PtPdSe$_2$S$_2$ (P2$_1$/c, #14), (001)-oriented surface, 11.3 Å film
functional: TPSS
electron affinity: 4.53 eV

Mg$_2$SiGeAs$_4$ (I$\bar{4}$, #82)
functional: SevenNet-0 (machine-learned potential)
formation energy: -0.31 eV per atom

ordered ZnS$_{0.75}$Se$_{0.25}$ (P3m1, #156), neutral vacancy on the Zn sublattice (V$_\text{Zn}$) (site 2 of 4), 32-atom cell
functional: PBEsol
net spin moment of the cell: 0.001 μB
largest spin moment on one atom: 0.000 μB

CoAl2 (I4/mmm), (001) surface, 4.1 Å film
functional: WC
density of states within about 0.2 eV of the Fermi level: 1.272 states/eV per atom

ordered Mg$_{0.5}$Zn$_{0.5}$O (P4/mmm, #123)
functional: PBEsol
volume: 9.5 Å³ per atom

4H-gold (P6$_3$/mmc, #194)
functional: PBEsol
volume: 17.0 Å³ per atom
expt.: Au (Fm-3m): volume 16.96 Å³/atom (diffraction)

Ag$_3$In, slab cut parallel to the (111) plane, about 10 Å thick, with Bi for the outermost In
functional: PBE
remark: doubtful
work function: 4.19 eV

ordered Sn$_{0.2}$Si$_{0.8}$C (Cm, #8)
functional: PBE
volume: 11.6 Å³ per atom

ordered Sn$_{0.25}$Si$_{0.25}$Ge$_{0.5}$ (R3m, #160), (11$\bar{2}$0)-oriented surface, 6.2 Å film, hydrogen-capped
functional: PBEsol
ionization potential: 4.68 eV

GeSc$_2$SeTe$_3$ (Imm2, #44), (010)-oriented surface, 8.8 Å film
functional: HSE06
ionization potential: 4.95 eV

ordered Ga$_{0.8}$Al$_{0.2}$As (Cm, #8), neutral vacancy on the As sublattice (V$_\text{As}$) (site 3 of 5), 30-atom cell
functional: LDA
mean outward shift of the defect site's first shell of neighbours: -0.298 Å
largest shift of a host atom: 0.352 Å

SnGe2Si9 (Cm)
functional: r2SCAN
longitudinal speed of sound in a polycrystal: 7.120 km/s
transverse speed of sound in a polycrystal: 4.305 km/s
elastic Debye temperature: 508.8 K

BeSnAs$_2$ (R3m, #160), (11$\bar{2}$0)-oriented surface, 4.0 Å film
functional: PBE
electron affinity: 4.37 eV

MoAlB MAB phase (Cmcm)
functional: r2SCAN
lattice constant a: 3.202 Å
lattice constant b: 13.98 Å
lattice constant c: 3.098 Å
expt.: a = 3.199, b = 13.922, c = 3.094 Å (single crystal, 293 K, single-crystal diffraction, on the paper's own axes)

CoAuSi2 (Pmn21), (100) surface, 7.0 Å film
functional: PBEsol
work function: 4.82 eV

GaGe$_8$Si$_3$ (P1, #1), far pair
functional: GFN1-xTB (tight binding)
interaction energy of the pair (negative for attraction): -0.398 eV